DFT results

| crystal | symmetry | system | lab value | functional | remark | result |
|---|---|---|---|---|---|---|
| BeAl2SiN4 | No. 7 | (010) surface | - | r2SCAN+rVV10 | - | ionization potential 5.8 eV |
| KMgAsO4 | No. 4 | (100) surface | - | r²SCAN | - | surface formation energy 0.4 J/m² |
| Ag2CdGeSe4 | Pc | - | - | r2SCAN+rVV10 | - | bulk elastic modulus 51 GPa |
| Cd5SeS4 | No. 160 | neutral point defect v_Se | - | r2SCAN+rVV10 | - | M_tot(with vacancy) − M_tot(pristine) 0.00 Bohr magnetons |
| Dy2NiSb4 | No. 115 | (103) surface, no spin | - | r2SCAN+rVV10 | - | surface formation energy 1.1 J/m² |
| Sc7ZrN8 | No. 215 | no spin | - | r²SCAN | - | ΔH_f -2.2 eV per atom |
| IrPt | No. 166 | - | Ir0.5Pt0.5 (fcc solid solution, Fm-3m): bulk modulus 321 GPa (300 K, synchrotron XRD in diamond anvil cell) | r2SCAN+D4 | - | bulk elastic modulus 326 GPa |
| Y2CuGeBi | P63/mmc | (10-13) surface | - | r²SCAN | - | surface formation energy 1.1 J/m² |
| Y5AgTe4 | I4/m | (001) surface | - | RPBE | - | energy of hydrogen adsorption with the revised Perdew–Burke–Ernzerhof (RPBE) functional -0.34 eV |
| K2CrO3 | No. 36 | - | - | r²SCAN | - | bulk elastic modulus 46 GPa |
| D8m pentavanadium trisilicide | - | (103) surface | - | r²SCAN | - | surface formation energy 2.8 J/m² |
| Cs3CdTe3 | No. 12 | - | - | PBEsol | - | net magnetization 0.0 Bohr magnetons per atom |
| Ca4Zr3TiO12 | No. 107 | (001) surface | - | r2SCAN+rVV10 | may be polar | surface formation energy 1.2 J/m² |
| NaInGe2O6 | C2/c | - | - | r²SCAN | - | crystallographic density D_x 5.01 g/cm³; energy relative to competing phases -18 meV/atom; atomisation energy per atom 4.74 eV per atom |
| Sr10Bi4O3 | No. 139 | - | - | r²SCAN | - | average volume per atom 30 A^3/atom |
| V32C15F | No. 5 | no spin | - | r²SCAN | - | theoretical energy band gap 0.0 eV |